Computed values

[DFT-r2SCAN] CaHfN2 (calcium hafnium nitride) [R-3m, rhombohedral] (remark: without LO-TO splitting): top optical phonon = 633 cm-1
[DFT-r2SCAN] Ta3N5 (tantalum(V) nitride) [Cmcm, orthorhombic] (remark: without LO-TO splitting): top optical phonon = 898 cm-1; vs measured: Ta3N5 (orthorhombic Ta3N5, Cmcm): highest zone-centre phonon = 910 cm⁻¹ (film, 300 K, Raman spectroscopy)
[DFT-r2SCAN] scheelite-type calcium molybdate (remark: without LO-TO splitting): top optical phonon = 895 cm-1; vs measured: highest zone-centre phonon = 880 cm⁻¹ (scheelite, powder, Raman)